Ni3Fe (Pmmm) (cell parameters taken from PdNi3) was studied in DFT (PBE), where its net magnetic moment μ equals 1.2 Bohr magnetons per atom. Experimentally, unstrained Fe0.25Ni0.75 (Pm-3m) has a saturation moment per atom of 1.22 μB (single crystal, 300 K, atomically ordered, volume magnetization).
TiB (Pnma) was studied in DFT (PBE), where its ΔEf equals -0.9 eV per atom. When TiB (Pnma) is measured, the formation enthalpy is -160.2 kJ/mol (orthorhombic, 298 K).
rutile TiO2 (P42/mnm) was studied in PET-OMat-S+D3(BJ) (machine-learned potential), where its volume per atom equals 11 Å^3/atom. In the lab, it shows a volume of 10.39 Å³/atom (300 K, diffraction).
Within DFT (PBE), SrBa4O5 (I4/mmm) is found to have a volume per atom of 21 Å^3/atom.
Within optB88-vdW, CdSnTe2 (P4mm) is found to have a volume per atom of 33 Å^3/atom.
Within DFT-LDA, Mg2LiNaF6 (Amm2) (5 GPa) is found to have a volume per atom of 9 Å^3/atom.
rutile SnO2 (P4_2/mnm) (+1.6% [001] uniaxial strain, lateral dimensions fixed) was studied in rigid-ion Morse (force field) (remark: without LO-TO splitting), where its highest Γ-point phonon frequency equals 842 cm^-1. In experiments on unstrained SnO2 (rutile, P42/mnm), the highest zone-centre phonon is 776 cm⁻¹ (single crystal, B2g, Raman).
Within DFT (r2SCAN), NiCo2 (Cm) (uniaxially strained by +3% along [001]) is found to have a volume per atom of 11 Å^3/atom.
Within DFT (r2SCAN), Co2Ta (Fd-3m) (+0.5% biaxial strain parallel to (111)) is found to have a net magnetic moment μ of 1.0 Bohr magnetons per atom.
NbC (F-43m) (+1.5% [111] uniaxial strain, lateral dimensions fixed) was studied in DFT (PBE), where its average nearest-neighbor distance equals 2.099 Å, its shortest C–neighbor distance in the first coordination shell equals 2.099 Å and its first-shell C bond distance (max.) equals 2.109 Å.
Within DFT (PBEsol), an atomically thin sheet of PtSSe (+2% in-plane biaxial strain) is found to have an average nearest-neighbor distance of 2.444 Å, a thickness excluding van der Waals radii of 2.442 Å, a shortest Pt–neighbor distance in the first coordination shell of 2.423 Å and a first-shell Pt bond distance (max.) of 2.486 Å.
Within GW (G₀W₀@PBEsol), elpasolite LaLiCs2Cl6 (remark: doubtful) is found to have a calculated band gap of 10.4 eV.
Within DFT (PBEsol), TiTa2NbC4 (Cmmm) (+1.6% biaxial strain in the (001) plane) is found to have a volume per atom of 11 Å^3/atom.
Within DFT (PBEsol), LaRu4P12 (Im-3) (+1% uniaxial strain along [001], other dimensions held) is found to have a D(E) averaged from about 0.4 eV below to about 0.4 eV above EF of 0.214 states/eV per atom, a total energy per atom referenced to zero strain of 1.451 meV per atom and a uniaxial stress σ (positive in tension) of 3.037 GPa.
Pt3SSe5 (P3m1) (-1% biaxial strain in the (0001) plane) was studied in PBE+D3(BJ), where its D(E) averaged from about 0.2 eV below to about 0.2 eV above EF equals 0.224 states/eV per atom, its total energy per atom referenced to zero strain equals 2.370 meV per atom and its average in-plane stress (tensile positive) equals -1.949 GPa.
WCoPb2S6 (Fm-3m) (8 GPa) was studied in DFT-LDA, where its calculated band gap equals 0.0 eV.
Within DFT (PBE), L10 ZnPt (12 GPa) (remark: without LO-TO splitting) is found to have a highest Γ-point phonon frequency of 222 cm^-1.
Within DFT (PBEsol), TaPd3 (Pm-3m) is found to have a lowest zone-center optical phonon frequency (negative if imaginary) of 111.9 cm^-1.
Within PET-OMAD-S (machine-learned potential), IrTiHf2Si4 (Pm) (uniaxially strained by -0.75% along [010]) is found to have a volume per atom of 15 Å^3/atom.
V4SnGe5 (I-4) was studied in DFT (r2SCAN), where its calculated band gap equals 0.0 eV.
Ni2PdTiGe4 (Pm) was studied in DFT (PBE), where its volume per atom equals 16 Å^3/atom.
Within SevenNet-l3i5 (machine-learned potential), ZnSnSeTe (P3m1) (remark: without LO-TO splitting) is found to have a highest Γ-point phonon frequency of 192 cm^-1.
Within PET-MAD-S 1.6 (machine-learned potential), L11 CuNi (R-3m) is found to have a volume per atom of 11 Å^3/atom.
Mo2W3HfN6 (C2/m) was studied in SevenNet-0 (machine-learned potential), where its volume per atom equals 10 Å^3/atom.
Within DFT (PBE), ZnCdTe2 (R3m) (+2.25% biaxial strain in the (0001) plane, other dimensions held) is found to have an average nearest-neighbor distance of 2.771 Å, a shortest Zn–neighbor distance in the first coordination shell of 2.694 Å and a first-shell Zn bond distance (max.) of 2.789 Å.
GaIn3N4 (Pm) (+2% biaxial strain parallel to (001)) was studied in DFT (PBE), where its total energy per atom referenced to zero strain equals 8.320 meV per atom and its average in-plane stress (tensile positive) equals 4.403 GPa.
HgMgS2 (R3m) was studied in SevenNet-l3i5 (machine-learned potential), where its volume per atom equals 25 Å^3/atom.
Within DFT (r2SCAN), NbTa5N6 (Cm) is found to have a volume per atom of 11 Å^3/atom.
Within DFT (PBEsol), GeSi3O8 (P3m1) (remark: doubtful) is found to have a hole effective mass (harmonic mean over directions) of 1.757 m0.
InAuP2 (P-4m2) was studied in PW91, where its lowest zone-center optical phonon frequency (negative if imaginary) equals 66.17 cm^-1.
Zn4MgO5 (P3m1) was studied in DFT (PBEsol), where its lattice parameter a equals 3.248 Å, its lattice parameter c equals 25.95 Å, its ρ_calc equals 5.124 g/cm^3, its average nearest-neighbor distance equals 1.973 Å, its shortest Mg–neighbor distance in the first coordination shell equals 1.961 Å and its first-shell Mg bond distance (max.) equals 1.983 Å.
InBSb2 (P-4m2) was studied in DFT (PBEsol), where its ρ_calc equals 6.029 g/cm^3, its average nearest-neighbor distance equals 2.466 Å, its lattice parameter a equals 4.059 Å, its lattice parameter c equals 6.169 Å and its mean distance d_avg of the 2 nearest atoms from the Sb site equals 2.369 Å.